PET-OMAD-S (machine-learned potential) predicts that cubic Y4P3S (Pm-3m, #221) has a transverse acoustic velocity v_T in polycrystalline form of 3.554 km s⁻¹ and a Θ_D (elastic) of 421.9 K.
r2SCAN predicts that cuprite (cuprous oxide) (+1.5% uniaxial strain along [001], other dimensions held) has an E_strain of 1.118 meV atom⁻¹ and a uniaxial stress σ (positive in tension) of 2.012 GPa.
PBE gives beta-cesium chloride a volume per atom of 44.4 Å3/atom. As measured, it has a volume of 43.24 Å³/atom (diffraction).
MACE-MPA-0 (machine-learned potential) gives zinc-blende aluminum arsenide (F-43m, #216) (-1.5% biaxial strain in the (001) plane) a volume per atom of 23.1 Å3/atom. In the lab, unstrained AlAs (F-43m) shows a volume of 22.67 Å³/atom (diffraction).
LDA predicts that tetragonal ordered Si0.5Ge0.25Sn0.25 (P-4m2, #115) (-2% biaxial strain in the (001) plane) (remark: doubtful: the gap is so narrow that the bands may be crossed or inverted) has a computed smallest direct gap of 0.243 eV.
WC gives inverse perovskite lithium barium fluoride (+3% uniaxial strain along [001]) a computed energy gap of 6.33 eV. When unstrained LiBaF3 (Pm-3m) is measured, the optical gap is 10.08 eV (single crystal, VUV absorption edge).
PBEsol gives cubic Laves phase BiAu2 a density of states N(E) averaged over approximately E_F ± 0.4 eV of 0.247 states/eV per atom and a highest Gamma-point phonon wavenumber of the calculated cell of 188.8 cm⁻¹.
PET-OMAD-S (machine-learned potential) predicts that 3R-copper aluminum oxide (remark: without LO-TO splitting) has a highest-frequency Γ mode without LO–TO splitting of 747 cm⁻¹. When it is measured, the highest zone-centre phonon is 767.2 cm⁻¹ (rhombohedral delafossite, Raman spectroscopy).